Calculated properties

Sr2SbBr, (001) slab, ~10 Å slab cut parallel to {100} of the cubic parent structure, with As occupying the outermost Sb sites; HISS; theoretical smallest direct gap 1.889 eV
NiRh2O4 in I41/amd, N_{O}, 1 of 16 replaced; PBEsol; lattice constant a 5.953 Å; lattice constant c 8.407 Å; mean distance from the doped site to its 4 nearest neighbours 1.944 Å; change in volume per atom -0.252 %
LaCo4Ga in P-6m2; r2SCAN; density of states within about 0.4 eV of the Fermi level 0.935 states/eV per atom; spin polarisation near the Fermi level -54.25 %; largest spin moment on one atom 1.825 μB; vs experimental value: LaCo4Ga (alloy, P6/mmm): ordered moment = 1.2 μB (for Co, 293 K, neutron powder diffraction)
NaAg2TlSe2 (11-20) in P-3m1, 4.5 Å slab; r2SCAN; electron affinity 2.90 eV
Ga7Te10 in R32, Hg_{Ga} (site 1 of 3), 1 of 14 replaced; PBEsol; theoretical widest gap near the Fermi level 0.871 eV; theoretical gap between filled and empty levels 0.000 eV
La3Al2Ga2 in Immm; r2SCAN+SOC; density of states within about 0.4 eV of the Fermi level 0.787 states/eV per atom; energy of mixing from La3Ga4 and La3Al4 in the Immm structure 0.938 meV/atom
La5InAl4 in P4/mmm, V_{La}[0] (site 3 of 3), 40-atom cell, chemical potentials of the pure elements; MACE-MPA-0 (machine-learned potential); formation energy 1.79 eV
Sn2Ge4SeTe5 in Pm, Bi_{Ge} (next to 6 Te), 1 of 8 replaced; optB86b-vdW; theoretical gap between filled and empty levels 0.000 eV